Calculated properties

triclinic OsNb8Mo3O32 [P1] by HSE06 hybrid DFT => volume per atom 14 Å^3/atom
RbFe(CO3)2 [R3] by r2SCAN+U+rVV10 => volume per atom 13 Å^3/atom
Mg3GeTe [R-3m] by r2SCAN+rVV10 => volume per atom 26 Å^3/atom
hexagonal LaHo3(OH)12 [P-6] by r2SCAN meta-GGA => volume per atom 9 Å^3/atom
rhombohedral Hf2TaW3 [R-3m] by r2SCAN meta-GGA => volume per atom 19 Å^3/atom
Sr2CrWO6 double perovskite [I4/m] by r2SCAN meta-GGA => volume per atom 12 Å^3/atom
monoclinic CdZnBe2S4 [Pc] by r2SCAN+rVV10 => volume per atom 18 Å^3/atom
orthorhombic YRh2B2 [Fddd] by r2SCAN meta-GGA => volume per atom 14 Å^3/atom
tetragonal SrPd5Si [P4/mmm] by r2SCAN meta-GGA => volume per atom 17 Å^3/atom
AgAlO2 [P63/mmc] by HSE06 hybrid DFT => volume per atom 11 Å^3/atom [measured: volume 11.09 Å³/atom (diffraction)]
orthorhombic Cu4Ge3O8(AsO4) [Pmm2] by r2SCAN meta-GGA => volume per atom 12 Å^3/atom
Ga2Si2O7 [P21/c] by r2SCANh => volume per atom 11 Å^3/atom
tetragonal SmRh2Si2 [I4/mmm] by r2SCAN meta-GGA => volume per atom 17 Å^3/atom
triclinic MgFe5O9 [P-1] by r2SCAN+U => volume per atom 10 Å^3/atom
tetragonal KCuZnTe2 [I-4m2] by r2SCAN meta-GGA => volume per atom 27 Å^3/atom
hexagonal Li2CaO2 [P63/mmc] by r2SCAN+rVV10 => volume per atom 12 Å^3/atom
HfMoCo2Si2 [P21/m] by r2SCAN+rVV10 => volume per atom 13 Å^3/atom
hexagonal YZr2TaSnC3 [P63mc] by r2SCAN meta-GGA => volume per atom 16 Å^3/atom
hexagonal Ti8Ta4Sn5C8 [P-6m2] by r2SCAN meta-GGA => volume per atom 14 Å^3/atom
monoclinic Tb2Br3 [C2/m] by r2SCAN+rVV10 => volume per atom 29 Å^3/atom
Ta5C3N3 [C2/m] by r2SCAN meta-GGA => volume per atom 12 Å^3/atom
rhombohedral NdCuO3 [R-3c] by r2SCAN+U => volume per atom 11 Å^3/atom
K2Cu3Si4O8Te2 [P-3m1] by r2SCAN meta-GGA => volume per atom 20 Å^3/atom
Tm2YSiO5N [Cmc21] by r2SCAN meta-GGA => volume per atom 13 Å^3/atom